## Ga2SeTe, two-dimensional structure, uniaxial Δa/a0 = +3%, with a the shortest lattice vector
DFT-HSE06 results
remark: doubtful
E_vac − E_VBM: 6.08 eV

## GeSi3 (space group #42), uniaxial [001] strain of -1.5%, laterally clamped
GFN1-xTB (tight binding) results
remark: without LO-TO splitting
highest Γ-point phonon frequency: 458 cm^-1
experimental value: Si0.75Ge0.25 (diamond-type random alloy, Fd-3m): highest zone-centre phonon = 502 cm⁻¹ (film, 300 K, Raman scattering)